| formula | space group | case | experiment | functional | remark | result |
|---|---|---|---|---|---|---|
| Cs2AgAlI6 | P4/mmm | - | - | PET-OMAD-S (machine-learned potential) | - | elastic constant C44 4.78 GPa |
| ordered In0.5Ga0.5Sb | R-3m, no. 166 | - | - | PW91+SOC | - | density of states within about 0.2 eV of the Fermi level 0.561 states/eV per atom; mean Fermi velocity 8.486 10⁵ m/s |
| ordered Ba0.5Sr0.5RuO3 | Amm2, no. 38 | +0.5% uniaxial strain along [001] | - | vdW-DF-cx | - | volume 12.7 Å³/atom |
| fluorite HfH2 | Fm-3m | - | HfH2 (I4/mmm): volume = 8.79 Å³/atom (diffraction) | r2SCAN | - | volume 8.7 Å³/atom |
| tin disulfide | - | freestanding sheet, +2% biaxial strain in its plane | - | HSEsol | - | calculated band gap 2.40 eV |
| lead chloride | - | freestanding sheet, +1% uniaxial strain along a shortest lattice vector, other dimensions held | - | RPBE | - | energy relative to the unstrained cell 0.041 meV/atom; uniaxial stress, positive in tension 0.174 N/m |
| tungsten trioxide | Pm-3m, no. 221 | +1% biaxial strain in the (001) plane, other dimensions held | - | r2SCAN | doubtful | hole mass (harmonic mean over directions) 1.688 m_e |
| GaAlAsSb | P3m1 | - | - | PBE+D3(BJ) | without LO-TO splitting | top optical phonon 329 cm-1 |
| Ba4MnO5 | I4/m, no. 87 | - | - | PBE+U | - | net moment 0.00 μB/atom |
| CuAu-ordered AgInSe2 | P-4m2 | +3% biaxial strain in the (110) plane | unstrained AgInSe2 (I-42d): volume = 27.00 Å³/atom (diffraction) | MACE-MPA-0+D3(BJ) (machine-learned potential) | - | volume 27.9 Å³/atom |
| α-titanium | - | - | bulk modulus = 106 GPa (hcp) | r2SCAN | - | bulk modulus 120 GPa |
| ordered Sc0.5Ga0.5N | R-3m, no. 166 | +1% biaxial strain in the (0001) plane | - | RPBE | - | calculated smallest direct gap 2.514 eV |